Computed values

| compound | space group | system | method | remark | result | experimental value |
|---|---|---|---|---|---|---|
| wolframite-type manganese molybdate | - | - | r2SCAN+U | without LO-TO splitting | highest phonon wavenumber at q = 0 (without LO–TO splitting) 831 cm⁻¹ | MnMoO4 (C2/m): highest zone-centre phonon 944 cm⁻¹ (powder, Raman spectroscopy) |
| Tb4GeTe3 | Cmmm | - | r2SCAN+rVV10 | - | formation enthalpy -1.55 eV atom⁻¹ | - |
| BiTiNbO6 | Pna21 | temperature: 300 | DFT (r2SCAN) | - | max. principal κL (300 K, BTE, r2SCAN) 2.65 W m⁻¹ K⁻¹; isotopically pure average lattice thermal conductivity at 300 K (r2SCAN, BTE) 1.86 W m⁻¹ K⁻¹; r2SCAN BTE 4ph share of heat-carrying phonon scattering at T = 300 K 17.5 %; mean free path above which phonons carry half of the heat at 300 K (Boltzmann transport, r²SCAN) 2.2 nm; aa component of the lattice thermal conductivity tensor at 300 K (BTE with r2SCAN force constants) 1.49 W m⁻¹ K⁻¹; phonon thermal conductivity along b at 300 K from r²SCAN Boltzmann transport calculations 1.40 W m⁻¹ K⁻¹ | - |
| Cu4BiP10 | R3m | - | r2SCAN, for the best-conducting or the mean polarisation | above a zero of ε1 at 0.57 eV that is too damped to count | Epl of the lowest plasmon mode (best-conducting or average polarization) 18.38 eV | - |